{"compound": "ZnIr2Ge", "space_group": "#123", "method": "r2SCAN", "mean atomic volume [Å³/atom]": 13.8}
{"compound": "YRh2Zn2", "space_group": "P4/mbm", "method": "r2SCAN", "mean atomic volume [Å³/atom]": 16.0}
{"compound": "NbInSr2O6", "space_group": "#225", "lab value": "NbInSr2O6 (P21/c): volume = 13.36 Å³/atom (diffraction)", "method": "r2SCAN", "mean atomic volume [Å³/atom]": 13.7}
{"compound": "Ta2Ag3K3Se8", "space_group": "#15", "lab value": "volume = 29.98 Å³/atom (diffraction)", "method": "r²SCAN+rVV10", "mean atomic volume [Å³/atom]": 29.5}